Formula	Symmetry	Case	Functional	Remark	Average volume per atom [Å3/atom]	expt.
Ni-Ga-Al compound Ni₂Ga₂Al	P3̄m1, trigonal	-0.5% equibiaxial strain in (0001)	PET-OMAD-S (machine-learned potential)	-	13	-
Mg₄N₂BrI	R3̄m, rhombohedral	-	TM	-	16	-
GeSi₇C₈	P4̄m2, tetragonal	-	r²SCAN	-	11	-
Cs₂CaBrClI₂	Immm, orthorhombic	-	PET-OMat-S (machine-learned potential)	-	45	-
Mg-Hf-Zr-Au compound Mg₂HfZrAu₄	P4/mmm, tetragonal	-	LDA	-	18	-
FrCsKLaI₆	F4̄3m, cubic	-	r2SCAN+D3(BJ)	-	53	-
tantalum indium sulfide TaInS₂	P6̄m2, hexagonal	under uniaxial strain of +1.2% in the [0001] direction	HSEsol	-	20	-
strontium magnesium rhodium nitride SrMgRh₂N₂	P4/mmm, tetragonal	-	HSE06	-	16	-
Sb₃Ga₂N₄As	R3m, rhombohedral	-	WC	doubtful: it relaxed to a cell whose proportions differ from the given one's by over 8%	18	-
zinc sulfide ZnS	P3m1, trigonal	-1.5% equibiaxial strain in (101̄0)	PBEsol	-	19	unstrained ZnS (P63mc): volume = 19.81 Å³/atom (diffraction)
zirconium tin selenide ZrSn₂Se₆	C2/m, monoclinic	-	rev-vdW-DF2	-	27	-
cesium zinc phosphide Cs₄ZnP₂	R3̄m, rhombohedral	+1.6% equibiaxial strain in (0001)	SevenNet-l3i5+D3(BJ) (machine-learned potential)	-	45	-
MgZrIrIn	F-43m	-	r²SCAN	-	18	-
Be2PN3	Cmc21	at 10 GPa	optPBE-vdW	-	8	-
calcium lanthanum indium nitride Ca₂LaInN	P4/mmm, tetragonal	-	MS0	-	25	-
Mo-Cr-Fe compound Mo₂Cr₃Fe	R3̄m, rhombohedral	8 GPa	r²SCAN	-	12	-
YAlI4	C2/m	-	r2SCAN+rVV10	-	40	-
BaCuZn2	R3m	-	PBEsol	-	23	-
Cu₃TaS₂Te₂	Cmm2, orthorhombic	2 GPa	CHGNet 0.3.0 (machine-learned potential)	-	22	-
Pt2Cu2AsPS4	Cm	at 8 GPa	r²SCAN	-	16	-
beta-GaSe	P6₃/mmc, hexagonal	-	vdW-DF2	-	28	volume = 24.24 Å³/atom (diffraction)
Li₄Zr₂Se₃S₃	Cm, monoclinic	-	PBEsol0+SOC	-	21	-
Ca-Mg-Al compound CaMgAl₄	F4̄3m, cubic	-	PET-OMAD-S (machine-learned potential)	-	20	-
Rb₂In₂As₂O	C2/m, monoclinic	-	r²SCAN	-	28	-
KF2	I4/mmm	-	r2SCAN+SOC	-	16	-
Mg-Y-Sc-Ir compound Mg₄YSc₃Ir₂	Amm2, orthorhombic	-	MS-B86bl	-	22	-
InAsO4	I41/a	-	PET-OMAD-S (machine-learned potential)	-	11	-
hafnium tin bismuth antimonide Hf₄Sn₂Bi₃Sb₃	Fmm2, orthorhombic	-	r2SCAN+SOC	-	25	-
hafnium nickel silicide HfNi₂Si₂	I4/mmm, tetragonal	20 GPa	r2SCAN+rVV10	-	12	-
MnP-type NiSi	Pnma	-	optB88-vdW	-	12	volume = 12.10 Å³/atom (diffraction)
Zr2Pt2S2Te5Se	Cm	-	PBEsol	-	24	-
Cu₂CdSnS₂Se₂	Fmm2, orthorhombic	-	r²SCAN	-	23	-